First-principles data

rock-salt MgS, under 15 GPa pressure
functional: PW91
volume: 15.4 Å³/atom
experimental value: MgS (Fm-3m) at ambient pressure: volume = 17.61 Å³/atom (diffraction)

α-Ti, +1.6% biaxial strain parallel to (0001)
functional: MEAM (force field)
volume: 17.9 Å³/atom
experimental value: unstrained Ti (P63/mmc): volume = 17.66 Å³/atom (diffraction)

w-BN
functional: SevenNet-0 (machine-learned potential)
volume: 6.0 Å³/atom
experimental value: BN (F-43m): volume = 5.91 Å³/atom (diffraction)

ordered Mg0.5Zn0.5O (P-6m2, #187), -2% biaxial strain parallel to (0001)
functional: PBEsol+U
volume: 10.3 Å³/atom

B1 YBi
functional: PBEsol
volume: 30.3 Å³/atom

ordered W0.25Mo0.75 (P4/mmm, #123)
functional: PBE
volume: 15.9 Å³/atom

WC-type MoC, under 10 GPa pressure
functional: PBE
volume: 10.1 Å³/atom

Se1 Zn1, under 0.5 GPa pressure
functional: PET-MAD-S 1.6 (machine-learned potential)
volume: 22.5 Å³/atom
experimental value: Se1 Zn1 (F-43m) at ambient pressure: volume = 22.76 Å³/atom (diffraction)